crystal; symmetry; system; measured; theory; result
corundum-type gallium oxide; -; aluminum at the gallium position, 1 in 16; -; DFT (PBE); "lattice constant a 5.046 Å; lattice constant c 13.60 Å; mean distance from the doped site to its 6 nearest neighbours 1.958 Å; change in volume per atom -0.823 %"
PdTeSe; P3m1, No. 156; -; -; DFT (PBE); "lattice constant a 3.957 Å; lattice constant c 5.019 Å; density 7.636 g/cm³; mean distance to the nearest neighbour 2.634 Å; shortest distance between two atoms 2.608 Å"
KO3Br; R3m, No. 160; barium at the potassium position, 14.3% Ba; -; DFT (r2SCAN); "lattice constant a 5.966 Å; lattice constant c 7.973 Å; mean distance from the doped site to its 9 nearest neighbours 2.899 Å; change in volume per atom -2.421 %"
MgZn2O3; P21, No. 4; -; -; DFT (PBE); "lattice constant a 3.300 Å; lattice constant b 5.258 Å; lattice constant c 8.681 Å"
K2TiF6 (potassium hexafluorotitanate); P-3m1, No. 164; -; a = 5.71, c = 4.65 Å (trigonal), density = 3.012 g/cm³ (trigonal); DFT (PBE); "lattice constant a 5.815 Å; lattice constant c 4.771 Å; density 2.853 g/cm³; mean distance to the nearest neighbour 2.113 Å; shortest distance between two atoms 1.894 Å"
SnPtSe4; P-3m1; -; -; PBE+D3(BJ); "lattice constant a 3.811 Å; lattice constant c 10.75 Å"
ordered W0.5Mo0.5S0.5Te1.5; P3m1, No. 156; -; -; rVV10; "lattice constant a 3.492 Å; lattice constant c 13.82 Å"
RuFeCl6; R3, No. 146; -; -; rev-vdW-DF2; "lattice constant a 5.991 Å; lattice constant c 16.77 Å; density 3.533 g/cm³; mean distance to the nearest neighbour 2.352 Å; mean spacing of the layers 5.588 Å"
ordered CoGe0.125Si0.875; R3, No. 146; ruthenium at the cobalt position (site 3 of 4), 12.5% Ru; -; DFT (PBE); "lattice constant a 6.353 Å; lattice constant c 15.65 Å; mean distance from the doped site to its 13 nearest neighbours 2.608 Å; change in volume per atom 3.066 %"
Cu3SbSe4; I-42m; -; a = 5.654 Å; DFT (r2SCAN); "lattice constant a 5.661 Å; lattice constant c 11.30 Å"
LaAu; Cmcm; Ag substituting for Au, under -0.5% of biaxial strain in the (001) plane, 1 in 12; -; DFT (PBEsol); "lattice constant a 3.912 Å; lattice constant b 11.31 Å; lattice constant c 4.798 Å; mean distance from the doped site to its 9 nearest neighbours 3.151 Å; change in volume per atom 0.222 %"
LaNiSi2; Cmcm, No. 63; -; -; DFT (r2SCAN); "lattice constant a 4.224 Å; lattice constant b 16.62 Å; lattice constant c 4.095 Å; density 5.862 g/cm³; mean distance to the nearest neighbour 2.538 Å; shortest distance between two atoms 2.337 Å"
LiI (lithium iodide); -; film, in (110) orientation,, about 11 Å thick; -; DFT (PBE); "lattice constant a 4.256 Å; lattice constant b 6.019 Å; mean distance to the nearest neighbour 2.862 Å; height between the outermost atoms 8.657 Å"
B2 rubidium iodide; -; barium at the rubidium position, 1 in 16; -; DFT (PBEsol); "lattice constant a 4.347 Å; mean distance from the doped site to its 8 nearest neighbours 3.640 Å; change in volume per atom -0.339 %"
MgB2 (magnesium diboride); Cmmm, No. 65; -; MgB2 (AlB2 type, P6/mmm): density = 2.633 g/cm³ (powder, calculated from lattice constants, X-ray); DFT (PBE); "lattice constant a 3.074 Å; lattice constant b 5.326 Å; lattice constant c 3.519 Å; density 2.647 g/cm³; mean distance to the nearest neighbour 2.015 Å; mean distance from Mg to its 12 nearest neighbours 2.499 Å"
Ti3Rh5; Pbam, No. 55; palladium at the rhodium position (next to 6 Rh and 6 Ti), 5% Pd; -; DFT (PBE); "lattice constant a 5.417 Å; lattice constant b 10.53 Å; lattice constant c 4.114 Å; mean distance from the doped site to its 12 nearest neighbours 2.799 Å; change in volume per atom 0.293 %"
Mg3CdZn2O6; P1, No. 1; -; -; DFT (PBEsol); "lattice constant a 3.310 Å; lattice constant b 5.254 Å; lattice constant c 8.797 Å"
TaNbN; P3m1, No. 156; tungsten at the tantalum position, 1 in 9; -; DFT (PBEsol); "lattice constant a 3.099 Å; lattice constant c 4.783 Å; mean distance from the doped site to its 3 nearest neighbours 2.145 Å; change in volume per atom -0.472 %"
ordered Sn0.4Si0.6C; R3m, No. 160; bismuth at the silicon position (site 2 of 3), 1 in 9; -; DFT (PBEsol); "lattice constant a 3.330 Å; lattice constant c 40.60 Å; mean distance from the doped site to its 4 nearest neighbours 2.300 Å; change in volume per atom 3.820 %"
1T-hafnium disulfide; P-3m1, No. 164; phosphorus at the sulfur position, under -1% of biaxial strain in the (0001) plane, 1 in 18; -; PBE+D3(BJ); "lattice constant a 3.569 Å; lattice constant c 5.679 Å; mean distance from the doped site to its 3 nearest neighbours 2.554 Å; change in volume per atom -1.710 %"
MnTe2 (manganese ditelluride); Pa-3, No. 205; bismuth at the tellurium position, 12.5% Bi; -; DFT (PBE); "lattice constant a 6.732 Å; mean distance from the doped site to its 3 nearest neighbours 2.883 Å; change in volume per atom 2.314 %"
tetragonal LaOCl; P4/nmm; I substituting for Cl, 1 in 16; -; DFT (r2SCAN); "lattice constant a 4.127 Å; lattice constant c 7.048 Å; mean distance from the doped site to its 18 nearest neighbours 3.594 Å; change in volume per atom 1.849 %"
InAl5N6; P3m1, No. 156; oxygen at the nitrogen position (site 4 of 6), 1 in 24; -; DFT (r2SCAN); "lattice constant a 3.168 Å; lattice constant c 15.54 Å; mean distance from the doped site to its 4 nearest neighbours 1.979 Å; change in volume per atom 0.496 %"
Sb2Se2Te; R3m, No. 160; arsenic at the tellurium position, 1 in 7; -; r2SCAN+D3(BJ); "lattice constant a 4.082 Å; lattice constant c 29.49 Å; mean distance from the doped site to its 3 nearest neighbours 2.712 Å; change in volume per atom -1.499 %"